SnMn12Ti3 (Cm, No. 8) by PBE => lattice constant a 8.311 Å, length of lattice vector b 5.854 Å, c-axis length 8.229 Å, conventional unit-cell parameter β 90.40 deg
tausonite (TiSrO3) by r2SCAN => lattice constant a 3.907 Å, density ρ 5.109 g/cc, average nearest-neighbor distance ⟨dNN⟩ 2.115 Å, minimum first-shell coordination distance d_min of Sr 2.763 Å, longest Sr–neighbour distance in the first coordination sphere 2.763 Å; vs experiment: a = 3.9 Å (cubic), density 5.13 g/cm³ (synthetic)
orthorhombic Ni2Ge, -1.5% biaxial strain in the (001) plane by PBE => lattice constant a 5.079 Å, length of lattice vector b 3.778 Å, c-axis length 7.386 Å, density ρ 8.905 g/cc, average nearest-neighbor distance ⟨dNN⟩ 2.380 Å, minimum first-shell coordination distance d_min of Ni 2.369 Å
RuBiO3 (P4mm, No. 99), at 10 GPa by rev-vdW-DF2 => lattice constant a 3.975 Å, c-axis length 3.828 Å, density ρ 9.831 g/cc, average nearest-neighbor distance ⟨dNN⟩ 2.047 Å, minimum first-shell coordination distance d_min of Ru 1.912 Å, longest Ru–neighbour distance in the first coordination sphere 2.013 Å
alpha-quartz SiO2, -1% uniaxial strain along [0001] by PBEsol => lattice constant a 4.965 Å, c-axis length 5.398 Å, density ρ 2.598 g/cc, average nearest-neighbor distance ⟨dNN⟩ 1.621 Å, minimum first-shell coordination distance d_min of Si 1.621 Å, longest Si–neighbour distance in the first coordination sphere 1.624 Å; vs experiment: unstrained SiO2 (P3121): a = 4.916, c = 5.409 Å (diffraction); unstrained SiO2 (quartz, P3121): density 2.66 g/cm³ (specific gravity)
GdKO2 (R-3m, No. 166) by PBEsol => lattice constant a 3.497 Å, c-axis length 18.50 Å, density ρ 5.807 g/cc, average nearest-neighbor distance ⟨dNN⟩ 2.444 Å; vs experiment: a = 3.51, c = 18.62 Å (α-NaFeO2 type, X-ray powder diffraction), density 5.73 g/cm³ (α-NaFeO2 type, X-ray density)
VHgPb3P4 (P-43m, No. 215), at 8 GPa by PBEsol => lattice constant a 5.979 Å, density ρ 7.745 g/cc, average nearest-neighbor distance ⟨dNN⟩ 2.462 Å
Nb2LiNaO6 (R3, No. 146), -1.2% biaxial strain in the (0001) plane by PBEsol => lattice constant a 5.271 Å, c-axis length 13.91 Å, density ρ 4.641 g/cc, average nearest-neighbor distance ⟨dNN⟩ 1.949 Å, minimum first-shell coordination distance d_min of Nb 1.879 Å, longest Nb–neighbour distance in the first coordination sphere 2.107 Å
Ga3InO6 (Cm, No. 8) by PBE => lattice constant a 12.53 Å, length of lattice vector b 3.157 Å, c-axis length 6.136 Å, density ρ 5.936 g/cc, average nearest-neighbor distance ⟨dNN⟩ 1.929 Å, conventional unit-cell parameter β 104.6 deg
GeBi3SbTe7 (P3m1, No. 156) by rev-vdW-DF2 => lattice constant a 4.367 Å, c-axis length 23.85 Å, density ρ 7.227 g/cc, average nearest-neighbor distance ⟨dNN⟩ 3.069 Å, minimum first-shell coordination distance d_min of Ge 3.011 Å, longest Ge–neighbour distance in the first coordination sphere 3.021 Å
TaVSe5 (I4mm), at 1 GPa by PBEsol => lattice constant a 6.562 Å, c-axis length 11.51 Å, density ρ 4.199 g/cc, average nearest-neighbor distance ⟨dNN⟩ 2.316 Å, minimum first-shell coordination distance d_min of Ta 2.345 Å, longest Ta–neighbour distance in the first coordination sphere 2.444 Å
Mn2HfSr3O9 (P4mm, No. 99), -0.75% biaxial strain in the (001) plane by r2SCAN => lattice constant a 3.920 Å, c-axis length 11.65 Å, density ρ 6.446 g/cc, average nearest-neighbor distance ⟨dNN⟩ 2.067 Å, minimum first-shell coordination distance d_min of Sr 2.648 Å, longest Sr–neighbour distance in the first coordination sphere 2.955 Å
NbZrC2 (R-3m, No. 166), +0.75% uniaxial strain along [0001] by PBE => lattice constant a 3.229 Å, c-axis length 16.04 Å, density ρ 7.158 g/cc, average nearest-neighbor distance ⟨dNN⟩ 2.277 Å, minimum first-shell coordination distance d_min of C 2.259 Å, longest C–neighbour distance in the first coordination sphere 2.331 Å
NbTaY2O8 (C222, No. 21), +1.2% uniaxial strain along [001] by PBE => lattice constant a 5.647 Å, length of lattice vector b 11.08 Å, c-axis length 5.753 Å, density ρ 5.349 g/cc, average nearest-neighbor distance ⟨dNN⟩ 2.026 Å, minimum first-shell coordination distance d_min of Y 2.165 Å
TiPdSi2 (Pmc21), -2.4% uniaxial strain along [001] by PBEsol => lattice constant a 3.770 Å, length of lattice vector b 4.782 Å, c-axis length 6.367 Å, density ρ 6.090 g/cc, average nearest-neighbor distance ⟨dNN⟩ 2.443 Å, minimum first-shell coordination distance d_min of Ti 2.449 Å
Sn3Ge3N8 (Pm), -1.5% biaxial strain in the (001) plane by PBEsol => lattice constant a 8.033 Å, length of lattice vector b 3.206 Å, c-axis length 8.373 Å, density ρ 5.901 g/cc, average nearest-neighbor distance ⟨dNN⟩ 1.905 Å, minimum first-shell coordination distance d_min of Sn 1.980 Å
InYN2 (P21/m, No. 11) by r2SCAN => lattice constant a 6.707 Å, length of lattice vector b 4.827 Å, c-axis length 7.555 Å, density ρ 7.012 g/cc, average nearest-neighbor distance ⟨dNN⟩ 2.337 Å, conventional unit-cell parameter β 116.2 deg
Hg2TeO3 (Pma2, No. 28) by r2SCAN+D3(BJ) => lattice constant a 11.28 Å, length of lattice vector b 5.873 Å, c-axis length 3.556 Å, density ρ 8.131 g/cc, average nearest-neighbor distance ⟨dNN⟩ 1.988 Å, minimum first-shell coordination distance d_min of O 1.861 Å; vs experiment: a = 10.576, b = 5.958, c = 3.749 Å (diffraction, on the paper's own axes), density 8.12 g/cm³ (magnolite, X-ray)
NbZrN2 (P4/mmm, No. 123) by PBE => lattice constant a 3.184 Å, c-axis length 4.515 Å, density ρ 7.696 g/cc, average nearest-neighbor distance ⟨dNN⟩ 2.251 Å, minimum first-shell coordination distance d_min of N 2.251 Å, longest N–neighbour distance in the first coordination sphere 2.258 Å
FeCaOS (Cmc21, No. 36), -1% biaxial strain in the (001) plane by PBE => lattice constant a 3.708 Å, length of lattice vector b 6.450 Å, c-axis length 11.21 Å, density ρ 3.566 g/cc, average nearest-neighbor distance ⟨dNN⟩ 2.076 Å, minimum first-shell coordination distance d_min of O 1.882 Å
GaBP2 (P3m1), -1% biaxial strain in the (0001) plane by PBEsol => lattice constant a 3.454 Å, c-axis length 5.927 Å, density ρ 3.865 g/cc, average nearest-neighbor distance ⟨dNN⟩ 2.067 Å, minimum first-shell coordination distance d_min of P 1.972 Å, longest P–neighbour distance in the first coordination sphere 2.332 Å
CaPbTi2O6 (P4/mmm) by PBEsol => lattice constant a 3.880 Å, c-axis length 7.769 Å, density ρ 6.234 g/cc, average nearest-neighbor distance ⟨dNN⟩ 2.088 Å, minimum first-shell coordination distance d_min of Ti 1.903 Å, longest Ti–neighbour distance in the first coordination sphere 1.981 Å
S (P3221, No. 154) by PBE+D3(BJ) => lattice constant a 4.270 Å, c-axis length 4.433 Å, density ρ 2.282 g/cc, average nearest-neighbor distance ⟨dNN⟩ 2.088 Å, shortest interatomic distance involving S 2.088 Å; vs experiment: S (phase not stated): density 2 g/cm³ (293 K, lower of two allotrope values)
3R-MoS2 (R3m) by PBE+D3(BJ) => lattice constant a 3.152 Å, c-axis length 17.95 Å, density ρ 5.163 g/cc, average nearest-neighbor distance ⟨dNN⟩ 2.399 Å, minimum first-shell coordination distance d_min of S 2.399 Å, longest S–neighbour distance in the first coordination sphere 2.400 Å; vs experiment: a = 3.17, c = 18.38 Å (3R), density 5.0098 g/cm³ (3R, single crystal)
Co2Rh (P-6m2, No. 187) by PBE => lattice constant a 2.614 Å, c-axis length 24.82 Å, density ρ 9.979 g/cc, average nearest-neighbor distance ⟨dNN⟩ 2.519 Å
WNbS2Te2 (P3m1, No. 156) by PBE+D3(BJ) => lattice constant a 3.386 Å, c-axis length 12.87 Å, density ρ 7.748 g/cc, average nearest-neighbor distance ⟨dNN⟩ 2.543 Å, minimum first-shell coordination distance d_min of W 2.437 Å, longest W–neighbour distance in the first coordination sphere 2.724 Å
Ba2HgZnO4 (P4/mmm), -2% biaxial strain in the (001) plane by PBE => lattice constant a 3.968 Å, c-axis length 9.538 Å, density ρ 6.686 g/cc, average nearest-neighbor distance ⟨dNN⟩ 2.180 Å, minimum first-shell coordination distance d_min of Hg 2.015 Å, longest Hg–neighbour distance in the first coordination sphere 2.015 Å
PbLiAs (P42/mmc, No. 131) by PBEsol => lattice constant a 4.861 Å, c-axis length 6.911 Å, density ρ 5.880 g/cc, average nearest-neighbor distance ⟨dNN⟩ 2.614 Å
Ti7ZrN4 (Cm, No. 8), +1% biaxial strain in the (001) plane by PBEsol => lattice constant a 10.04 Å, length of lattice vector b 6.145 Å, c-axis length 4.922 Å, density ρ 5.276 g/cc, average nearest-neighbor distance ⟨dNN⟩ 2.074 Å, minimum first-shell coordination distance d_min of Zr 2.178 Å
Hf5NbCN5 (P3m1), at 4 GPa by PBE => lattice constant a 3.201 Å, c-axis length 15.61 Å, density ρ 12.80 g/cc, average nearest-neighbor distance ⟨dNN⟩ 2.250 Å, minimum first-shell coordination distance d_min of Nb 2.246 Å, longest Nb–neighbour distance in the first coordination sphere 2.250 Å
BiSbSe2Te (R3m) by PBE+D3(BJ) => lattice constant a 4.168 Å, c-axis length 28.80 Å, density ρ 7.087 g/cc, average nearest-neighbor distance ⟨dNN⟩ 2.907 Å; vs experiment: a = 4.16, c = 29.41 Å (powder XRD of crushed crystals)
MoAsI (Pnma, No. 62) by PBE+D3(BJ) => lattice constant a 6.318 Å, length of lattice vector b 3.420 Å, c-axis length 12.36 Å, density ρ 7.407 g/cc, average nearest-neighbor distance ⟨dNN⟩ 2.623 Å, minimum first-shell coordination distance d_min of Mo 2.577 Å